We ran r2SCAN meta-GGA on orthorhombic CuAl7 (space group Pmmm, orthorhombic) and found that its bulk resistivity at room temperature is 4.1 μΩ-cm.
We ran DFT (PBEsol) on tetragonal TiNbZn6 (space group P4/mmm, tetragonal) and found that its bulk resistivity at room temperature is 23.1 μΩ-cm.
We ran r2SCAN meta-GGA on cubic BaIn2 (space group Fd-3m, cubic) and found that its bulk resistivity at room temperature is 30.0 μΩ-cm.
As measured, NbB2 (P6/mmm) has a resistivity of 12 μΩ cm (295 K, handbook value). When AlB2-type NbB2 (space group P6/mmm) is calculated with DFT (PBEsol), the bulk resistivity at room temperature is 8.5 μΩ-cm.
We ran DFT (PBEsol) on orthorhombic RuAu3 (space group Cmmm, orthorhombic) (keeping the RuRh3 lattice) and found that its bulk resistivity at room temperature is 8.6 μΩ-cm.
We ran r2SCAN meta-GGA on Mo2W3C5 (space group Amm2) (on the lattice of Ta2W3C5) and found that its bulk resistivity at room temperature is 13.8 μΩ-cm.
When unstrained TaC (NaCl type, Fm-3m) is measured, the resistivity is 30 μΩ cm. We ran r2SCAN meta-GGA on B1 TaC (+3% [110] uniaxial strain) (remark: doubtful) and found that its bulk resistivity at room temperature is 22.7 μΩ-cm.
We ran DFT (PBEsol) on rhombohedral Ti3WC4 (space group R-3m, rhombohedral) and found that its bulk resistivity at room temperature is 29.3 μΩ-cm.
We ran DFT (PBEsol) on MoVIr2 (space group P4/mmm) and found that its bulk resistivity at room temperature is 15.8 μΩ-cm.
We ran DFT (PBEsol) on tetragonal SrCaRu2Ge2 (space group P4mm, tetragonal) (remark: doubtful) and found that its bulk resistivity at room temperature is 68.2 μΩ-cm.
When rhombohedral BaRh2Cu (space group R-3m, rhombohedral) is calculated with DFT (PBEsol), the bulk resistivity at room temperature is 55.8 μΩ-cm.
When orthorhombic PtAl3 (space group Cmcm, orthorhombic) is calculated with DFT (PBEsol), the bulk resistivity at room temperature is 10.8 μΩ-cm.
We ran DFT (PBEsol) on tetragonal LaZnAl3 (space group I-4m2, tetragonal) and found that its bulk resistivity at room temperature is 25.8 μΩ-cm.
When tetragonal YRuIn5 (space group P4/mmm, tetragonal) is calculated with r2SCAN meta-GGA, the bulk resistivity at room temperature is 19.2 μΩ-cm.
We ran r2SCAN meta-GGA on Ti2ZnSi (space group P4/mmm) and found that its bulk resistivity at room temperature is 17.9 μΩ-cm.
When hexagonal Sc3CuRh2Ga3 (space group P-62m, hexagonal) is calculated with DFT (PBEsol), the bulk resistivity at room temperature is 37.2 μΩ-cm.